Simulation summary

crystal  symmetry  system  functional  remark  result  measured
MgCu2F8  I422  -  PBEsol  -  median energy of the optical transitions 3.500 eV; hole mass (harmonic mean over directions) 3.951 m_e  -
tetragonal Mg4LaAl3  P4/mmm, No. 123  biaxial ε∥ = -3%, (100) plane  r2SCAN  -  volume 23 Å³/atom  -
rhombohedral Co3AuSn6  R-3m, No. 166  -  r2SCAN+rVV10  -  density of states within about 0.2 eV of the Fermi level 0.499 states/eV per atom  -
monoclinic InAlS2  Cm, No. 8  -  PBEsol  -  hole mass (harmonic mean over directions) 0.303 m_e  -
Cu2HgSiSeTe3  Cm  Cm order with 67% unlike pairs  PBEsol  -  density of states within about 0.4 eV of the Fermi level 0.101 states/eV per atom  -
TlSe-type InGaSe2  I4/mcm, No. 140  ε = +2.4% along [110], all other strain components zero  r2SCAN  -  energy relative to the unstrained cell 1.948 meV/atom; uniaxial stress, positive in tension 0.971 GPa  -
monoclinic C10H8N6  P2_1, No. 4  at a pressure of 0.5 GPa  HSE06+D3  -  volume 10 Å³/atom  C10H8N6 (P21) at ambient pressure: volume = 10.59 Å³/atom (172 K, diffraction)
rhombohedral CdHfO3  R-3, No. 148  at a pressure of 6 GPa  HSEsol  -  calculated band gap 4.7 eV  -
tetragonal HfCuSiAs  P4/nmm, No. 129  applied [001]–[100] shear of +2.25%  HSE06  -  density of states within about 0.2 eV of the Fermi level 0.102 states/eV per atom  -
tetragonal Li2MnGeSe4  I-42m, No. 121  spin spiral, turn angle 120°  HSE06  -  net magnetic moment 0.0 μB/atom  -
rhombohedral Au6In5Bi  R32, No. 155  -  HSE06  -  density of states within about 0.4 eV of the Fermi level 0.315 states/eV per atom  -
orthorhombic Ag3Pt3NiSn  Amm2, No. 38  -  PBEsol  -  formation energy -0.1 eV/atom  -
cubic CrCo  Pm-3m, No. 221  -  PBEsol+SOC  doubtful  calculated band gap 0.0 eV  -
monoclinic Sn2Ta2O7  C2/m, No. 12  biaxial ε∥ = +3%, (001) plane  r2SCAN  -  longest distance from Ta to its first shell of neighbours 1.980 Å; strain normal to the (001) plane -2.903 %  -
hexagonal V3Hf3GeSi2  P-62m, No. 189  -  PBEsol  -  density of states within about 0.2 eV of the Fermi level 0.721 states/eV per atom  -
Ir  -  biaxial ε∥ = +1.5%, (110) plane  HSE06  -  density of states within about 0.2 eV of the Fermi level 0.680 states/eV per atom; mean Fermi velocity 10.08 10⁵ m/s  -
3R-WS2  R3m, No. 160  ε = +1.5% along [1-100], all other strain components zero  HSE06+D3  -  calculated smallest direct gap 2.293 eV; energy relative to the unstrained cell 2.760 meV/atom; uniaxial stress, positive in tension 3.750 GPa  unstrained WS2 (3R, R3m): smallest direct gap = 2.06 eV (77 K, A exciton transition energy, exciton binding not added)
orthorhombic Sc3In2N5  Immm, No. 71  biaxial ε∥ = -1.5%, (100) plane  r2SCAN  -  lowest optical phonon at the zone centre (negative if imaginary) 115.8 cm⁻¹; mean electronic relative permittivity 8.501; long-wavelength refractive index (mean over directions) 2.916  -
rhombohedral SrBiFeNbO6  R3, No. 146  biaxial ε∥ = -0.75%, (0001) plane  HSE06  -  largest spin moment on one atom 3.584 μB; energy relative to the unstrained cell 1.254 meV/atom; mean in-plane stress, positive in tension -2.049 GPa  -
orthorhombic TaRh  Cmmm, No. 65  -  HSE06  doubtful: the average over energy may be far from the value at the Fermi level itself, and can even change the other way  density of states within about 0.2 eV of the Fermi level 0.568 states/eV per atom  -
hexagonal Na3In3Ga2N6  P-6, No. 174  -  SevenNet-l3i5 (machine-learned potential)  -  formation energy 0.1 eV/atom  -
monoclinic C7H5P  Pc, No. 7  ε_[010] = +1%, uniaxial  r2SCAN+D3(BJ)  -  calculated smallest direct gap 3.414 eV  -
tetragonal RbAgHgTe2  I-4m2, No. 119  -  PET-OMAD-S (machine-learned potential)  without LO-TO splitting  highest zone-center phonon frequency 120 cm-1  -
hexagonal Zr3IrCoNiAl3  P-62m, No. 189  -  r2SCAN+rVV10  -  density of states within about 0.4 eV of the Fermi level 0.480 states/eV per atom  -
trigonal SrPbMgH6  P3m1, No. 156  -  r2SCAN  -  hole mass (harmonic mean over directions) 0.603 m_e; shear modulus (Hill average) 23.57 GPa; Young's modulus (Hill average) 57.24 GPa; elastic constant C11 65.82 GPa; elastic constant C12 13.38 GPa  -
güggenite (MgCu2O3)  -  applied [100]–[001] shear of +1.5%  r2SCAN  -  density of states within about 0.4 eV of the Fermi level 0.351 states/eV per atom; energy relative to the unstrained cell 0.454 meV/atom; shear stress 0.968 GPa  -
trigonal Ba3SrCo2O9  P-3m1, No. 164  using the Ba3SrIr2O9 cell parameters  PBEsol  -  net magnetic moment 0.3 μB/atom  -
Mg2La3YO8  Amm2  -  LDA  -  formation energy -3.5 eV/atom  -
monoclinic Te2AsPCl2  Cm, No. 8  -  HSE06+D3(BJ)  -  lowest optical phonon at the zone centre (negative if imaginary) 28.29 cm⁻¹  -
hexagonal ScPo  P6_3/mmc, No. 194  -  HSE06  -  volume 28 Å³/atom  volume = 26.50 Å³/atom (diffraction)
MnAu9Cu2  P4/mmm  -  OFR2  -  net magnetic moment 0.4 μB/atom  -
Co5Ru4Ni  P3m1  -  r2SCAN  -  density of states within about 0.2 eV of the Fermi level 0.933 states/eV per atom; spin polarisation near the Fermi level -14.22 %; largest spin moment on one atom 1.956 μB  -